Simulation summary

According to PET-OMat-S (machine-learned potential), SbAl2B2As5 (R3m) (remark: without LO-TO splitting) has a highest zone-center phonon of 610 cm⁻¹.

According to DFT (PBEsol), PuGa₂ (P6/mmm) (+2.25% biaxial strain in the (11-20) plane, other dimensions held) has a mean distance to the nearest neighbour of 2.781 Å, a shortest distance from Ga to its first shell of neighbours of 2.618 Å and a longest distance from Ga to its first shell of neighbours of 2.666 Å.

At the PET-OMat-S (machine-learned potential) level, Ti6Ga2P (P-62m) shows a bulk modulus of 128 GPa.

According to DFT (r2SCAN), In₂Al₂PAs₃ (Cmm2) (+1.5% biaxial strain in the (001) plane) has a volume of 25.1 Å³ per atom.

According to MACE-MPA-0 (machine-learned potential), AlB2-type MgB₂ (P6/mmm) has a volume of 9.5 Å³ per atom. As measured, it has a volume of 9.68 Å³/atom (diffraction).

At the DFT (r2SCAN) level, Nb₂WSi₃C₆ (P3m1) shows a formation energy of 0.05 eV per atom.

At the PET-OMAD-S (machine-learned potential) level, SrCaSnGeSe₄ (P2/m) shows a volume of 26.3 Å³ per atom.

At the PET-MAD-S 1.6+D3(BJ) (machine-learned potential) level, HCl3 (P21/m) shows a formation energy of -0.37 eV per atom.

At the DFT (PBEsol) level, Ca₂LaPt₂PdGa₃ (Amm2) shows a lowest optical phonon at the zone centre (negative if imaginary) of 56.44 cm⁻¹.

According to SCAN, GaInO₃ (R3m) has a calculated band gap of 0.87 eV. When GaInO3 (β-Ga2O3 type, C2/m) is measured, the band gap is 3.3 eV (approximate).

At the HLE16 level, Al2TeO6 (P-31m) (+3% biaxial strain in the (11-20) plane, other dimensions held) (remark: doubtful) shows a hole mass (harmonic mean over directions) of 0.944 m_e.

According to rVV10, Ge₂H₄O₂SSe (Pc) (at 3 GPa) has a hole mass (harmonic mean over directions) of 0.989 m_e.

At the DFT (PBEsol) level, La₂Pt₈NiPd (P6/mmm) (+2% biaxial strain in the (10-10) plane) shows a calculated band gap of 0.00 eV.

At the DFT (r2SCAN) level, Zr3O (R32) shows a density of states within about 0.4 eV of the Fermi level of 0.565 states/eV per atom.

According to hybrid DFT (HSE06), ScNi₃Ga₂ (P6₃/mmc) (-3% uniaxial strain along [0001], other dimensions held) has a density of states within about 0.4 eV of the Fermi level of 0.326 states/eV per atom, an energy relative to the unstrained cell of 8.004 meV/atom and a uniaxial stress, positive in tension of -6.858 GPa.

At the DFT-LDA level, wurtzite GaAs (+5.4% shear strain between [0001] and [1-100]) shows an electron effective mass of 0.03 electron masses. Experimentally, unstrained GaAs (phase not stated) has an electron mass of 0.067 m_e (isotropic).

According to DFT (r2SCAN), MgTiS₃ (C2/c) (on the lattice of MgSiS3) has a hole mass (harmonic mean over directions) of 1.571 m_e.

At the DFT (PBEsol) level, Al7NP6 (R3m) shows a formation energy of -0.55 eV per atom.

At the DFT-LDA level, ZrTeS2 (Pm) shows a density of states within about 0.2 eV of the Fermi level of 0.098 states/eV per atom.

At the DFT (PBEsol) level, Rb3NaAg2Bi2 (Pm) shows a formation energy of -0.26 eV per atom.

At the r2SCAN-L level, CeNi₂P₂ (I4/mmm) (+1.6% biaxial strain in the (100) plane, other dimensions held) (remark: doubtful: the average over energy may be far from the value at the Fermi level itself, and can even change the other way) shows a density of states within about 0.2 eV of the Fermi level of 1.295 states/eV per atom.

According to WC, Sb₃AsS₃ (P2₁/m) (remark: doubtful: it includes the strain energy of another functional's geometry) has a formation energy of -0.15 eV per atom.

According to DFT (r2SCAN), LaCu2Ga2 (P4/nmm) (on the lattice of SrCu2Ga2) has a bulk modulus of 83 GPa.

At the HSE03 level, YFe₂NiGa₄ (R3̄m) shows a volume of 16.3 Å³ per atom.